First-principles data

PW91 predicts that the (11-20) surface of CaCd2As2 in P-3m1 (6.7 Å film) has a calculated VBM–CBM gap of 0.20 eV.
vdW-DF-cx gives a free-standing 2D crystal of graphite (C) in P63/mmc, hexagonal (3 layers) a calculated VBM–CBM gap of 0.00 eV. As measured, C (P63/mmc) has a band gap of 0.0 eV (film, 1 layer, electrical transport in field-effect transistors).
PBEsol predicts that ordered Hf0.25Zr0.75(11-20) surface in P-6m2, hexagonal (7.9 Å film) has a calculated VBM–CBM gap of 0.00 eV.
r²SCAN predicts that the (010) surface of Pt2GeSi in Pmc21 (17.9 Å film) has a calculated VBM–CBM gap of 0.00 eV.
r²SCAN predicts that MoSi3C4(11-20) surface in P3m1, trigonal (6.2 Å film) has a calculated VBM–CBM gap of 0.19 eV.
PBEsol predicts that ordered In0.5Ga0.5AlO3 in R3, rhombohedral has a calculated VBM–CBM gap of 2.80 eV.
PBEsol gives SrAu2As2 in P4/nmm, tetragonal a calculated VBM–CBM gap of 0.00 eV.
HSE06@PBE gives YAl3N4(010) surface in Cm, monoclinic (4.9 Å film) a calculated VBM–CBM gap of 2.61 eV.
HSE06@PBE predicts that corundum-type In2O3 in R-3c has a calculated VBM–CBM gap of 2.65 eV. Measurements on In2O3 (R-3c) find an optical gap of 3.7 eV (corundum (α)).
TPSS predicts that ordered CdSe0.1S0.1Te0.8 in Pm, monoclinic has a calculated VBM–CBM gap of 0.60 eV.
PBE+D3(BJ) gives WSeTe in P-3m1, trigonal (remark: doubtful: the gap is so narrow that the bands may be crossed or inverted) a calculated VBM–CBM gap of 0.06 eV.
HSE06@PBE predicts that SiO2 in Cc, monoclinic has a calculated VBM–CBM gap of 7.36 eV. Experiment gives SiO2 (phase not stated) a band gap of 9.2 eV.
HSE06 gives W2CrN3 in P1, triclinic a calculated VBM–CBM gap of 0.00 eV.
HSE06@PBE gives BaSr2O3(10-10) surface in P-3m1, trigonal (6.4 Å film) a calculated VBM–CBM gap of 1.50 eV.
PBEsol0 predicts that CuAgZn4In2Se8 in Amm2, orthorhombic has a calculated VBM–CBM gap of 2.08 eV.
LDA gives Hf2TiCN2(001) surface in I4/mmm, tetragonal (13.7 Å film) a calculated VBM–CBM gap of 0.00 eV.
HSE06 gives ordered Pb2SnSe0.5S0.5Te2 in Cm, monoclinic a calculated VBM–CBM gap of 0.82 eV.
HSE06 gives NaCl-type BaS(110) surface (20.2 Å film) a calculated VBM–CBM gap of 2.54 eV. In experiments on bulk BaS (rock salt, Fm-3m), the band gap is 3.8 eV (indirect).
PBE gives CrNbO4 in I41md, tetragonal a calculated VBM–CBM gap of 0.94 eV. As measured, CrNbO4 (alloy, P42/mnm) has a band gap of 2.39 eV (UV-vis diffuse reflectance).
HSE06 gives SbAs3Ta4O16 in P2, monoclinic (remark: doubtful: the step to a band edge, which was taken from another method's bands, may not hold here) a calculated VBM–CBM gap of 4.20 eV.
PBE+D3 predicts that SnGe3O8 in P2 has a calculated VBM–CBM gap of 0.98 eV.
PW91 gives Li3Ag in P63/mmc, hexagonal a calculated VBM–CBM gap of 0.00 eV.
HSE06@PBE gives W2SSe3 in P2/m a calculated VBM–CBM gap of 1.24 eV.
SCAN predicts that GaPO4(100) surface in I-4, tetragonal (9.9 Å film) has a calculated VBM–CBM gap of 3.73 eV. Measurements on bulk GaPO4 (P3121) find a band gap of 7.1 eV.
PBE0 gives ordered Na0.5Li0.5Ta0.75Nb0.25O3 in R3, rhombohedral a calculated VBM–CBM gap of 5.62 eV.
PBEsol predicts that the (10-10) surface of BaTaS3 in P63/mmc (6.0 Å film) has a calculated VBM–CBM gap of 0.00 eV.
HSE06@PBE gives ordered Cd0.75Zn0.25Te0.5Se0.5 in Cmm2, orthorhombic a calculated VBM–CBM gap of 1.40 eV.
HSE06@PBE predicts that a sheet of Bi2BrCl5 has a calculated VBM–CBM gap of 4.23 eV.
HSE06@PBE gives ordered Ge0.5Si0.5O2 in Cmmm, orthorhombic a calculated VBM–CBM gap of 5.04 eV.
PBEsol gives FeNiTi2O6 in R3, rhombohedral a calculated VBM–CBM gap of 0.00 eV.
GW (G0W0@PBE) predicts that K4HgAs2 in R-3m, rhombohedral has a calculated VBM–CBM gap of 1.57 eV.
PBE gives the (010) surface of AgInSn in Amm2 (5.2 Å film) a calculated VBM–CBM gap of 0.00 eV.